crystal, space group, system, method, bulk modulus B [GPa], experiment
Ti2CuBe3, R-3m, -, r²SCAN, 135, -
Au2HgIn2Sn, No. 160, -, r²SCAN, 67, -
Ni5CuGaGe, No. 25, -, r²SCAN, 202, -
tetragonal cerium vanadate, No. 141, -, r²SCAN+U, 114, "bulk modulus 125 GPa (zircon, powder, 300 K, high-pressure synchrotron XRD)"
KCaBi, No. 62, -, r²SCAN+rVV10, 24, -
bismuth oxide (Bi2O3), No. 62, -, r²SCAN+rVV10, 30, "Bi2O3 (alpha, monoclinic, P21/c): bulk modulus 85.4 GPa (powder, 300 K, high-pressure synchrotron XRD)"
AuMo2S4Br, No. 35, -, r²SCAN+rVV10, 41, -
PbHgF4, No. 123, -, r²SCAN, 89, -
HfCuSiAs, No. 129, -, r²SCAN, 136, -
HfNi4Pt, No. 216, -, r²SCAN, 225, -
Ni2RhPtZn4, No. 139, -, r²SCAN, 184, -
HoReB2, Pnma, -, GGA-PBE, 209, -
CoNi2Ge3, P63/mmc, -, r²SCAN, 160, -
PdZn, No. 198, spin-paired calculation, r²SCAN, 148, -
SrAuGe, No. 187, spin-paired calculation, r²SCAN, 58, -
Mg5B14, No. 191, -, GGA-PBE, 162, -
Ta4Co3Sn4, P-43m, -, r²SCAN, 158, -
ScFeRhGe, F-43m, no spin, r²SCAN, 185, -
hexagonal zirconium monoxide, -, -, r²SCAN, 211, -
CrSiB, No. 63, spin-paired calculation, r²SCAN, 257, -
Ta2ReB3, No. 63, -, GGA-PBE, 309, -
ThIrPtB, No. 153, -, r²SCAN, 177, -
Ti2MoIr3Ga3, P63/mcm, -, GGA-PBE, 200, -
SrC2O2N2, P21/c, -, r²SCAN+rVV10, 89, -